DFT results

Formula; Symmetry; Method; Remark; Refractive index; Birefringence; measured
orthorhombic cadmium antimonide; Pbca, no. 61; r2SCAN+D3; of the electrons alone, at long wavelengths; 4.51; 0.216; refractive index 4.56 (single crystal, along c, polarised mid-infrared interference fringes)